Simulation summary

[HSEsol] Ba2ZrTiO6 (P4mm): theoretical widest gap in the density of states around E_F = 3.982 eV, theoretical E_gap (HOMO-LUMO) = 3.982 eV [experimental value: Ba2ZrTiO6 (alloy, Pm-3m): band gap = 3.3 eV (diffuse reflectance)]
[DFT (PBE)] theta-Al2O3 (C2/m), (001) surface, 22.0 Å film: CBM depth below vacuum = 3.72 eV [experimental value: Al2O3 (phase not stated): electron affinity = 1 eV]
[DFT (PBE)] corundum-type V2O3(0001) slab (R-3c), slab thickness = 9.6 Å: workfunction = 3.27 eV [experimental value: V2O3 (R-3c): work function = 4.9 eV (photoemission spectroscopy)]
[r2SCAN meta-GGA] In2MnFeO6 (P-6m2) (remark: not the ground state; doubtful: it includes the strain energy of another functional's geometry): formation energy from the elements = -1.83 eV atom⁻¹
[DFT (PBEsol)] WNb3 (Pmmm), Re substitutional on Nb (Re_{Nb}) (site 2 of 3), biaxial ε_∥ = -0.8% in (100) ({110} in cubic indices), 1/24 substitution: substitution energy = -0.77 eV
[rev-vdW-DF2] GeSb2Te4 (R-3m), Bi substitutional on Ge (Bi_{Ge}), substituted fraction x = 1/4 (remark: doubtful: it includes the strain energy of another functional's geometry): substitution energy = -0.31 eV
[PBE+D3(BJ)] α-SnO (P4/nmm), sheet, 2 layers: cleaving energy = 0.57 J m-2
[DFT (PBEsol)] Co3Ag (Pmmn): cell parameter a = 4.116 Å, lattice constant b = 5.122 Å, c-axis lattice parameter = 4.575 Å, mass per unit volume = 9.803 g cm⁻³, average nearest-neighbor distance = 2.447 Å, shortest nearest-neighbor distance = 2.404 Å